DFT results

formula; symmetry; method; μ_spin(U) [μ_B]; expt.
fluorite urania; -; BEEF-vdW; 1.77; ordered moment 1.74 μB (fluorite, for U, 5 K)
UO; Fm-3m; LDA; 1.32; -
UAs2; P4/nmm; r²SCAN+rVV10; 1.87; ordered moment 1.61 μB (for U, neutron diffraction)
USi3; Pm-3m; revPBE; 0.00; -
tetragonal triuranium silicide; -; SCAN; 0.00; -
URu2Si2; I4/mmm; BLYP; 2.03; ordered moment 0.03 μB (for U, approximate saturation moment)
uranium disilicide; I4_1/amd; r²SCAN+D4; 2.11; -
rocksalt uranium mononitride; -; LDA; 0.82; ordered moment 0.75 μB (NaCl type, for U, extrapolated to 0 K, neutron diffraction)